First-principles data

Formula & Symmetry & System & measured & Method & Remark & Calculated smallest direct gap [eV] \\
\hline
Zn3MgO4 & No. 115 & - & Mg0.25Zn0.75O (alloy, wurtzite, P63mc): band gap 3.8 eV (film, 300 K, optical absorption) & PBE0+D3(BJ) & - & 3.650 \\
ilmenite-type SnMnO3 & - & - & - & DFT-HSE06 & doubtful: the step to a band edge, which was taken from another method's bands, may not hold here & 2.193 \\
Ag5LaBa2S6 & No. 12 & - & - & DFT-PBE & - & 1.522 \\
Al3Ga2InN6 & No. 8 & uniaxially strained by -1.5% along [100] & - & GW (G0W0 from PBEsol) & - & 3.718 \\
Ge3Si3N8 & No. 5 & +2.4% uniaxial deformation along [001], cell otherwise fixed & - & PBE+D3(BJ) & - & 2.990 \\
AlB3As4 & No. 215 & -3% biaxial strain parallel to (001) & - & RPBE+D3 & - & 0.667 \\
paraelectric LiNbO3 & R-3c & - & LiNbO3 (R3c): smallest direct gap 3.9 eV (single crystal, 298 K, direct transition) & PBE0@PBE & - & 5.268 \\
Sn2GeSiO8 & Cmmm & -0.5% biaxial strain in the (010) plane & - & LAK & - & 2.612 \\